Calculated properties

formula & symmetry & system & theory & remark & result & lab value \\
\hline
Mg$_{2}$Y$_{2}$Au$_{2}$AgZn & P$\bar{4}$m2 & - & rVV10 & - & mean atomic volume 21.1 Å³/atom & - \\
Co$_{5}$Ir & C2/m & - & MACE-MPA-0 (machine-learned potential) & without LO-TO splitting & ω$_{max}$(Γ) 238 cm-1 & - \\
ZnTe & P63mc & at 1 GPa & PBEsol & - & theoretical minimum direct energy gap 1.340 eV & ZnTe (F-43m) at ambient pressure: band gap = 2.26 eV \\
GaB$_{2}$N$_{2}$P & I$\bar{4}$m2 & - & PET-OMat-S (machine-learned potential) & without LO-TO splitting & ω$_{max}$(Γ) 881 cm-1 & - \\
BaMgAu & P4/nmm & - & WC & doubtful: it relaxed to a cell whose proportions differ from the given one's by over 8% & formation enthalpy -0.54 eV per atom & - \\
GaNbO$_{4}$ & I$\bar{4}$ & - & r2SCAN & doubtful & m$_{h}$* (harmonic average over directions) 3.853 mₑ & - \\
IrAgCu$_{2}$Al$_{4}$ & P3m1 & - & PET-OMat-S (machine-learned potential) & - & lowest optical-branch frequency at the BZ center (negative for an imaginary mode) 68.20 cm-1 & - \\
CdPdAu$_{6}$ & I4/mmm & under 4 GPa & rVV10 & - & mean atomic volume 18.0 Å³/atom & - \\
InAl$_{4}$P$_{5}$ & Imm2 & shear strain of +2.25% between the [100] and [001] directions & PBEsol & - & lowest optical-branch frequency at the BZ center (negative for an imaginary mode) 71.74 cm-1; ⟨ε$_{∞}$⟩ 8.786; directionally averaged long-wavelength refractive index 2.964 & - \\
Cs2TiSe3 & Cmcm & - & r2SCAN & - & formation enthalpy -1.51 eV per atom & - \\
CaYAgSe$_{3}$ & Cmcm & - & r2SCAN & - & theoretical VBM–CBM gap 1.67 eV & - \\
Zr$_{3}$TiP$_{2}$Se$_{4}$ & Pm & - & HSE06+D3(BJ) & - & theoretical VBM–CBM gap 0.00 eV & - \\